Task: estimate the GW (G0W0 from r2SCAN) result for CsMg3ZnPAs2 [Pmm2] ((010)-plane biaxial strain: -1.5%).
Answer: onset of strong absorption (10 per μm) 3.181 eV, reflectance at 589 nm 24.48 %, refractive index at 589 nm 2.957, extinction coefficient at 589 nm 0.049, refractive index at 193 nm 1.469 and extinction coefficient at 193 nm 2.347

Q: What does MACE-MPA-0 (machine-learned potential) give for CdHgBe2S4 [I-42m] (remark: without LO-TO splitting)?
A: The top optical phonon is 482 cm⁻¹.

Q: What does CHGNet 0.3.0 (machine-learned potential) give for C40 TaSi2 [P6422] (+1.5% biaxial strain in the (0001) plane, other dimensions held)?
A: The energy relative to the unstrained cell is 5.369 meV/atom and the mean in-plane stress, positive in tension is 3.812 GPa.

Task: estimate the GGA-PBEsol result for keatite (SiO2) (uniaxial [001] strain of -0.75%).
Answer: mean electron mass 0.53 electron masses
In the lab, SiO2 (amorphous) shows an electron mass of 0.5 m_e (film, tunnelling effective mass, thermally grown thin oxide, Fowler-Nordheim tunnelling).

Q: What does GGA-PBEsol give for Sn3Bi [I-42d]?
A: The lowest optical phonon at the zone centre (negative if imaginary) is 16.03 cm⁻¹.

Task: estimate the GGA-PBEsol result for AuS [P21/c].
Answer: volume 19.8 Å³ per atom

Task: estimate the vdW-DF3-opt1 result for CuAl2-type AgIn2 (uniaxial [110] strain of +1%).
Answer: density of states within about 0.2 eV of the Fermi level 0.406 states/eV per atom

Q: What does SevenNet-l3i5 (machine-learned potential) give for Sr3Mg4Y [P4/mmm]?
A: The volume is 34.3 Å³ per atom.

Q: What does GGA-PBEsol give for LaCrO3 [R-3c] (-3% biaxial strain in the (10-10) plane)?
A: The volume is 11.0 Å³ per atom.
As measured, unstrained LaCrO3 (R-3c) has a volume of 11.79 Å³/atom (diffraction).

Task: estimate the GGA-PBEsol result for FeB2 [P6/mmm].
Answer: density of states within about 0.2 eV of the Fermi level 0.647 states/eV per atom, mean Fermi velocity 3.370 10⁵ m/s, spin polarisation near the Fermi level -46.70 % and largest spin moment on one atom 0.576 μB

Task: estimate the GGA-PBEsol result for Na2Al2SeS3 [C2].
Answer: bulk modulus 34 GPa

Q: What does PBEsol+DMFT give for Pd3Ge [I4/mcm] (at 9 GPa)?
A: The computed band gap is 0.00 eV.

Q: What does r²SCAN give for Pd3Mg7 [Im-3m] (on the lattice of Pd3In7) (remark: doubtful)?
A: The density of states within about 0.4 eV of the Fermi level is 0.369 states/eV per atom.

Task: estimate the MACE-MPA-0 (machine-learned potential) result for UCo2In [Fm-3m] (remark: without LO-TO splitting).
Answer: top optical phonon 157 cm⁻¹

Task: estimate the LDA result for Nb3B2 [P4/mbm] ((001)-plane biaxial strain: +2.4%).
Answer: computed band gap 0.00 eV
As measured, unstrained Nb3B2 (P4/mbm) has a band gap of 0 eV (metallic, no gap).

Task: estimate the mTASK result for ScIn2BN4 [R3m].
Answer: computed band gap 1.29 eV

Q: What does GGA-PBEsol give for MoMn2Ga [Fm-3m]?
A: The net moment is 0.24 μB per atom.

Task: estimate the r2SCAN+D3(BJ)-ATM+SOC result for Ag2S3 [R-3m].
Answer: density of states within about 0.2 eV of the Fermi level 0.460 states/eV per atom

Q: What does r²SCAN give for PdAg3Au3In5 [P3m1]?
A: The volume is 21.7 Å³ per atom.

Task: estimate the r2SCANh result for NaBiS2 [Pm] (remark: doubtful: it includes the strain energy of another functional's geometry).
Answer: energy relative to the R3m order with 40% unlike pairs 47.90 meV/atom

Q: What does vdW-DF-C09 give for Li8Pb [I4/mmm]?
A: The density of states within about 0.2 eV of the Fermi level is 0.409 states/eV per atom, the elastic constant C11 is 41.78 GPa, the elastic constant C12 is -3.20 GPa, the elastic constant C13 is 10.55 GPa, the elastic constant C33 is 38.35 GPa and the elastic constant C44 is 14.31 GPa.

Q: What does HSE06 give for Hg2Be3Se3Te2 [Cm] (uniaxial [010] strain of -1%)?
A: The computed band gap is 1.22 eV.

Task: estimate the CHGNet 0.3.0 (machine-learned potential) result for MnP-type VS ((010)-plane biaxial strain: -1.6%).
Answer: energy relative to the unstrained cell 4.782 meV/atom and mean in-plane stress, positive in tension -3.210 GPa

Task: estimate the CAM-B3LYP result for IF5 [Cmc21].
Answer: computed smallest direct gap 9.727 eV